Ca6Nb10C15 (Im-3m) was studied in DFT-r2SCAN, where its largest local moment equals 0.02 Bohr magnetons, its saturation magnetization equals 0.02 T and its modulus of the electron spin polarization P(EF) equals 5 %. Within DFT-r2SCAN, MnCoRuSn (F-43m) is found to have a largest local moment of 3.70 Bohr magnetons, a saturation magnetization of 0.00 T, a modulus of the electron spin polarization P(EF) of 0.00 % and an energy gain of the FM state over the most stable alternative spin configuration of -43 meV per magnetic atom. SrZnMn(PO4)2 (P-1) was studied in r2SCAN+U, where its largest local moment equals 4.17 Bohr magnetons, its saturation magnetization equals 0.00 T and its energy gain of the FM state over the most stable alternative spin configuration equals -4 meV per magnetic atom. Within r2SCAN+rVV10, SrMnGe (P4/nmm) is found to have a largest local moment of 4.00 Bohr magnetons, a saturation magnetization of 0.00 T and an energy gain of the FM state over the most stable alternative spin configuration of -288 meV per magnetic atom. In experiments on it, the ordered moment is 3.29 μB (powder, for Mn, neutron diffraction). Sc15Pd4Al5 (R3m) was studied in DFT-r2SCAN (remark: the magnetic order is undecided), where its largest local moment equals 0.10 Bohr magnetons, its saturation magnetization equals 0.02 T, its modulus of the electron spin polarization P(EF) equals 11 % and its energy gain of the FM state over the most stable alternative spin configuration equals 1 meV per magnetic atom. Within DFT-r2SCAN, CrV2O4 (I41/amd) is found to have a largest local moment of 2.95 Bohr magnetons, a saturation magnetization of 1.28 T, a modulus of the electron spin polarization P(EF) of 100 % and an energy gain of the FM state over the most stable alternative spin configuration of 10 meV per magnetic atom. Ti2ZnPb (Cmmm) was studied in DFT-r2SCAN, where its largest local moment equals 1.06 Bohr magnetons, its saturation magnetization equals 0.00 T, its modulus of the electron spin polarization P(EF) equals 0.00 % and its energy gain of the FM state over the most stable alternative spin configuration equals -26.5 meV per magnetic atom. Within DFT-r2SCAN, Ti2MnCo (Fm-3m) is found to have a largest local moment of 0.81 Bohr magnetons, a saturation magnetization of 0.00 T, a modulus of the electron spin polarization P(EF) of 0.00 % and an energy gain of the FM state over the most stable alternative spin configuration of -21 meV per magnetic atom. Ce2AsO2 (Pnma) was studied in DFT-r2SCAN (remark: the magnetic order is undecided), where its largest local moment equals 0.69 Bohr magnetons, its saturation magnetization equals 0.13 T, its modulus of the electron spin polarization P(EF) equals 100 % and its energy gain of the FM state over the most stable alternative spin configuration equals 3 meV per magnetic atom. Within r2SCAN+U, CuMnTeO6 (P42nm) is found to have a largest local moment of 2.99 Bohr magnetons, a saturation magnetization of 0.25 T, a modulus of the electron spin polarization P(EF) of 100 % and an energy gain of the FM state over the most stable alternative spin configuration of -62 meV per magnetic atom. CuCl2 (Pnnm) was studied in r2SCAN+rVV10, where its largest local moment equals 0.57 Bohr magnetons, its saturation magnetization equals 0.00 T and its energy gain of the FM state over the most stable alternative spin configuration equals -3 meV per magnetic atom. When CuCl2 (monoclinic layered, C2/m) is measured, the ordered moment is 0.5 μB (for Cu, 2 K, neutron powder diffraction). MnFeOs2 (Ama2) was studied in DFT-r2SCAN, where its largest local moment equals 3.17 Bohr magnetons, its saturation magnetization equals 0.02 T and its modulus of the electron spin polarization P(EF) equals 29 %.